Within r2SCAN+DMFT at 600 K with a fixed double counting, paramagnetic, molybdenum manganese aluminum carbide (Mo<sub>2</sub>Mn<sub>4</sub>Al<sub>3</sub>C<sub>3</sub>) (Cmcm) (double counting: fixed, bands: r2scan, kelvin: 600) is found to have a DMFT bandgap E<sub>g</sub> in the PM phase of 0.0 eV, a maximum single-axis long-lived local moment of the paramagnetic phase from DMFT of 0.95 μ_B and a highest DMFT-calculated instantaneous local moment along the quantization axis of 2.16 μ_B. ordered FeSn<sub>0.5</sub>Ge<sub>0.5</sub> (P6/mmm) was studied in r²SCAN, where its mean atomic volume equals 16.7 A^3/atom. Within r2SCAN+rVV10, Ag<sub>2</sub>TeO<sub>2</sub> (P-1) is found to have a mass density of 7.57 g cm⁻³, an energy relative to competing phases of 166 meV per atom, a cohesive energy of 3.41 eV per atom and a density of states at the Fermi level of 0.16 per eV per atom. ordered Mn<sub>3</sub>Ge<sub>0.5</sub>Si<sub>0.5</sub> (P4/mmm) was studied in r²SCAN, where its B<sub>0</sub> equals 139 GPa. Se (P-3m1) was studied in r2SCAN+rVV10, where its enthalpy of formation equals 0.19 eV per atom. When Se (amorphous, vitreous) is measured, the formation enthalpy is 5 kJ/mol, or 0.0518 eV/atom (298 K). Within r2SCAN+U, yttrium manganese oxide (Y<sub>3</sub>MnO<sub>6</sub>) (P4/mmm) is found to have a mean atomic volume of 13.0 A^3/atom. Zn<sub>2</sub>VO(PO<sub>4</sub>)<sub>2</sub> (I4cm) was studied in r2SCAN+U+rVV10, where its enthalpy of formation equals -2.28 eV per atom. Within r2SCAN+U, strontium lanthanum cobalt oxide (Sr<sub>2</sub>LaCoO<sub>5</sub>) (P4/nmm) is found to have an enthalpy of formation of -2.78 eV per atom. Within r²SCAN, bertrandite (Be<sub>4</sub>Si<sub>2</sub>O<sub>7</sub>(OH)<sub>2</sub>) is found to have a mean atomic volume of 8.9 A^3/atom. As measured, Be4Si2O7(OH)2 (Cmc21) has a volume of 8.94 Å³/atom (diffraction). Within r2SCAN+rVV10, AlVSeS<sub>3</sub> (P2<sub>1</sub>/m) is found to have a mean atomic volume of 19.1 A^3/atom. A (100) slab of cesium bismuth telluride (Cs<sub>3</sub>BiTe<sub>3</sub>) (P2<sub>1</sub>3) was studied in r2SCAN+rVV10, where its specific surface energy equals 0.21 J m⁻². A (102) slab of lutetium cobalt carbide (LuCoC) (P4<sub>2</sub>/mmc) was studied in GGA-PBEsol, where its specific surface energy equals 2.03 J m⁻². Within GGA-PBEsol, samarium sulfide (SmS) (Fm-3m) is found to have a B<sub>0</sub> of 102 GPa. When it is measured, the bulk modulus is 47.6 GPa (X-ray). bismuth indium tungsten selenide (BiInWSe<sub>5</sub>) (P3) was studied in r2SCAN+rVV10, where its magnetic moment per atom equals 0.00 Bohr magnetons per atom. yttrium niobium carbide (YNb<sub>3</sub>C<sub>3</sub>) (P4/mmm) was studied in r²SCAN, where its mass density equals 6.93 g cm⁻³, its energy relative to competing phases equals 146 meV per atom, its cohesive energy equals 7.10 eV per atom and its density of states at the Fermi level equals 0.41 per eV per atom. ZrNb<sub>3</sub>Fe<sub>8</sub> intermetallic (P-4m2) was studied in r²SCAN, where its energy relative to competing phases equals 18 meV per atom and its density of states at the Fermi level equals 0.78 per eV per atom. Within GGA-PBEsol, a (111) slab of vanadium zinc carbide (V<sub>3</sub>Zn<sub>3</sub>C) (Fd-3m) is found to have a specific surface energy of 2.33 J m⁻². Mg2NbN3 (Cmcm) was studied in r²SCAN, where its magnetic moment per atom equals 0.00 Bohr magnetons per atom. CuMnTeS (P3m1) was studied in r²SCAN, where its computed band-gap energy equals 0.00 eV. La<sub>3</sub>Si<sub>3</sub>Sb (C2/m) was studied in r²SCAN, where its mean atomic volume equals 28.1 A^3/atom. Within r²SCAN, ZrNbMn<sub>4</sub> intermetallic (R3m) is found to have an enthalpy of formation of -0.06 eV per atom. La<sub>4</sub>NiHfTiN<sub>7</sub> (P4<sub>2</sub>mc) was studied in GGA-PBEsol, where its mean atomic volume equals 15.3 A^3/atom. Within the RPA on the bulk modulus (on r2SCAN's orbitals), Zr<sub>2</sub>Ir<sub>2</sub>SbAs (P-4m2) is found to have a random phase approximation (RPA) bulk modulus B of 182 GPa. Within r²SCAN, O-form P<sub>2</sub>O<sub>5</sub> is found to have a mass density of 2.67 g cm⁻³, an energy relative to competing phases of 6 meV per atom and a cohesive energy of 5.09 eV per atom. In experiments on P2O5 (Fdd2), the density is 2.72 g/cm³ (O-form, orthorhombic). In experiments on P2O5 (phase not stated), the cohesive energy is 3385.8 kJ/mol (atomization enthalpy from thermochemical formation enthalpies).